Computed values

With DFT (PBE), we obtain for SnIn4 (space group No. 12) a volume of 27 Å³ per atom. Calculations on In3SbP2 (space group I-4m2) (-1% biaxial strain in the (110) plane) with DFT (r2SCAN) yield a computed band gap of 0.3 eV. Calculations on Ti2WHf2C5 (space group No. 160) (ε_[1-100] = +2.25%, uniaxial) with DFT (PBEsol) yield a lattice constant a of 3.182 Å, a lattice constant c of 38.16 Å, a density of 10.51 g/cm³, a mean distance to the nearest neighbour of 2.197 Å, a shortest distance from W to its first shell of neighbours of 2.177 Å and a longest distance from W to its first shell of neighbours of 2.214 Å. Calculations on SrCaNi4As4 (space group C2/m) (+3% uniaxial strain along [100]) with DFT (PBEsol) yield a lattice constant a of 11.08 Å, a lattice constant b of 4.051 Å, a lattice constant c of 8.134 Å, a density of 6.527 g/cm³, a mean distance to the nearest neighbour of 2.498 Å and a shortest distance from As to its first shell of neighbours of 2.323 Å. Calculations on Ca2TiSnO6 (space group P4/mmm) with PW91 yield a computed smallest direct gap of 2.553 eV. Calculations on Cr4BaO9 (space group No. 188) with DFT (r2SCAN) yield a net moment of 0.6 μB per atom. Calculations on SiGe (space group No. 194) with GFN1-xTB (tight binding) yield a volume of 19 Å³ per atom. Calculations on AlGaNP (space group No. 160) (P = 10 GPa) with PET-MAD-S 1.6 (machine-learned potential) yield a volume of 14 Å³ per atom. With DFT (r2SCAN), we obtain for Pb3S2Se (space group No. 139) (ε_[001] = +0.5%, uniaxial) an energy relative to the unstrained cell of 0.272 meV/atom and a uniaxial stress, positive in tension of 0.626 GPa. With SCAN, we obtain for CuNa2F4 (space group No. 14) (+3% uniaxial deformation along [010], cell otherwise fixed) (remark: doubtful) a mean electron mass of 6.54 electron masses. Calculations on GaAl2BN4 (space group Pmm2) (at 2 GPa) with HSE06@PBE yield a computed smallest direct gap of 3.652 eV. With PET-OMAD-S (machine-learned potential), we obtain for SnZnO3 (space group No. 155) (+1.2% biaxial strain parallel to (0001)) an energy relative to the unstrained cell of 3.223 meV/atom and a mean in-plane stress, positive in tension of 3.743 GPa. Calculations on InBNP (space group No. 156) with SCAN (remark: without LO-TO splitting) yield a top optical phonon of 911 cm⁻¹. When TiLaO3 (Pnma) is measured, a = 5.619, b = 7.916, c = 5.637 Å (290 K, X-ray diffraction, on the paper's own axes). With DFT (PBEsol), we obtain for orthorhombic TiLaO3 (+0.75% biaxial strain parallel to (001)) a lattice constant a of 5.622 Å, a lattice constant b of 7.893 Å, a lattice constant c of 5.466 Å, a density of 6.429 g/cm³, a mean distance to the nearest neighbour of 2.094 Å and a shortest distance from O to its first shell of neighbours of 2.002 Å. Calculations on La2GaInO6 (space group R-3) with MACE-MPA-0 (machine-learned potential) yield an energy of formation of -2.7 eV per atom. Calculations on IrRuPt2Si4 (space group No. 6) (P = 12 GPa) with DFT (PBE) yield a volume of 14 Å³ per atom. Calculations on CoPtNi4Cu2 (space group P3m1) (at 7.5 GPa) with DFT (PBEsol) yield a lattice constant a of 2.523 Å, a lattice constant c of 32.24 Å, a density of 11.51 g/cm³, a mean distance to the nearest neighbour of 2.430 Å, a shortest distance from Ni to its first shell of neighbours of 2.382 Å and a longest distance from Ni to its first shell of neighbours of 2.627 Å. Calculations on Ge7Si (space group No. 38) with revPBE yield a lowest optical phonon at the zone centre (negative if imaginary) of 59.88 cm⁻¹. With MACE-MPA-0 (machine-learned potential), we obtain for Ti4CN3 (space group No. 12) (+2.25% equibiaxial strain in (001), other strain components zero) an energy relative to the unstrained cell of 19.28 meV/atom and a mean in-plane stress, positive in tension of 13.40 GPa. With DFT (PBE), we obtain for wurtzite MgO (space group No. 186) a mean electron mass of 0.34 electron masses. Calculations on SnMg2PBr3 (space group No. 123) with DFT (LDA) yield an energy of formation of -1.0 eV per atom. Calculations on thortveitite-type Cd2As2O7 (space group No. 12) (-3.6% uniaxial deformation along [001], cell otherwise fixed) with PBEsol+D3 yield a computed band gap of 1.7 eV. Calculations on Al2Ni3Ti3 (space group No. 6) (ε_[001] = -1%, uniaxial) with DFT (PBEsol) yield a volume of 13 Å³ per atom. Calculations on GeBi4Te7 (space group P-3m1) (at 2 GPa) with DFT (r2SCAN) yield a hole mass (harmonic mean over directions) of 0.047 m_e.